Calculated properties

Calculations on A15 SnV3 (space group Pm-3n) with OFR2 yield a magnetic moment per atom of 0.00 μ_B/atom.

With optB88-vdW, we obtain for half-Heusler MnNiSb (space group F-43m) a magnetic moment per atom of 1.33 μ_B/atom. When it is measured, the saturation moment per atom is 1.28 μB (C1b).

Calculations on B2 TiCo (space group Pm-3m) with PBE0 yield a magnetic moment per atom of 0.46 μ_B/atom.

With r2SCAN+D3, we obtain for L12 Pt3Co a magnetic moment per atom of 0.77 μ_B/atom. As measured, Pt3Co (Pm-3m) has a saturation moment per atom of 0.61 μB.

Calculations on B2 RuZr (space group Pm-3m) with HSEsol yield a magnetic moment per atom of 0.00 μ_B/atom.

With rev-vdW-DF2, we obtain for calcite-type iron(III) borate (space group R-3c) (remark: in its own antiferromagnetic order) a magnetic moment per atom of 0.00 μ_B/atom.

With r2SCAN+rVV10, we obtain for calcium gadolinium oxoborate (space group Cm) (remark: in its own antiferromagnetic order) a magnetic moment per atom of 0.00 μ_B/atom.

With B3LYP, we obtain for heptachromium tricarbide (space group Pnma) a magnetic moment per atom of 0.40 μ_B/atom.

Calculations on EuSe2 (space group I4/mcm) with HSE yield a magnetic moment per atom of 2.33 μ_B/atom. As measured, it has a saturation moment per atom of 2.333 μB (tetragonal, single crystal, in a saturating field, 2 K, isothermal magnetisation).

With PBE0, we obtain for cubic trivanadium silicide a magnetic moment per atom of 0.00 μ_B/atom.

Calculations on SnCoTi (space group F-43m) with RPBE yield a magnetic moment per atom of 0.29 μ_B/atom. Experimentally, it has a saturation moment per atom of 0.119 μB (C1_b half-Heusler).

Calculations on tetragonal triuranium silicide with AM05 yield a magnetic moment per atom of 0.00 μ_B/atom.